Computed values

At the r2SCAN+rVV10 level, Ge₂VBiS₅ (P3m1) (at 1.5 GPa) shows a magnetic moment per atom of 0.22 μB per atom. According to MACE-MPA-0 (machine-learned potential), Sr₂RuSnO₆ (P4/mmm) (remark: without LO-TO splitting) has a maximum zone-center phonon frequency (no LO-TO splitting) of 741 cm-1. At the r²SCAN level, a 2D slab of SnS₂ (+3% biaxial strain in its plane) shows an ionization potential of 7.31 eV. At the optB88-vdW level, Ni₄GeSi₃ (Pm) (remark: doubtful: it includes the strain energy of another functional's geometry) shows an E_form of -0.34 eV atom⁻¹. According to GFN1-xTB (tight binding), B₂NP (P6̄m2) (remark: doubtful: it relaxed to a cell whose proportions differ from the given one's by over 8%; without LO-TO splitting) has a maximum zone-center phonon frequency (no LO-TO splitting) of 1357 cm-1. According to PBE, Ni₂Al₅ (R3̄m) (+1.6% biaxial strain in the (0001) plane, other dimensions held) has a density of states N(E) averaged over approximately EF ± 0.2 eV of 0.393 states/eV per atom. According to PBEsol, D022 TaGa₃ (+2% biaxial strain in the (001) plane, other dimensions held) has a lowest optical-branch frequency at the BZ center (negative for an imaginary mode) of 86.25 cm-1. According to PBE, Mn₂P (P6̄2m) has a volume of 11.6 Å³ per atom. In experiments on Mn2P (P-62m), the volume is 12.26 Å³/atom (diffraction). According to PBEsol, SiC (P3m1) (+1% uniaxial strain along [0001]) has a hole effective mass (harmonic mean over directions) of 0.615 m₀, a strain energy per atom of 1.729 meV/atom and an applied uniaxial stress (σ > 0 for tension) of 5.324 GPa. Experimentally, unstrained SiC (α, P63mc) has a hole mass of 1 m_e (weighted average). At the GFN1-xTB (tight binding) level, GeSi₁₁ (Pmm2) (+2% uniaxial strain along [010]) shows a lowest optical-branch frequency at the BZ center (negative for an imaginary mode) of 80.74 cm-1. According to WC, LiSbS₂ (P4/mmm) (at 4 GPa) (remark: doubtful: it includes the strain energy of another functional's geometry) has a relative enthalpy ΔH vs. the Pmmm polymorph of -290.6 meV/atom. According to SevenNet-0+D3(BJ) (machine-learned potential), W₂Mo₂Se₇Te (P3m1) has a volume of 20.7 Å³ per atom. At the LDA level, Pb3Ga5 (C222) shows a density of states N(E) averaged over approximately EF ± 0.2 eV of 0.408 states/eV per atom. According to PBE+D3(BJ), Hg2Ga2SSe3 (P3m1) has a volume of 24.4 Å³ per atom. At the PBEsol level, CdZnIn₄O₈ (F4̄3m) (at 20 GPa) (remark: doubtful) shows a hole effective mass (harmonic mean over directions) of 1.606 m₀. According to SevenNet-l3i5+D3(BJ) (machine-learned potential), KBiZr₂O₆ (Amm2) (remark: without LO-TO splitting) has a maximum zone-center phonon frequency (no LO-TO splitting) of 742 cm-1.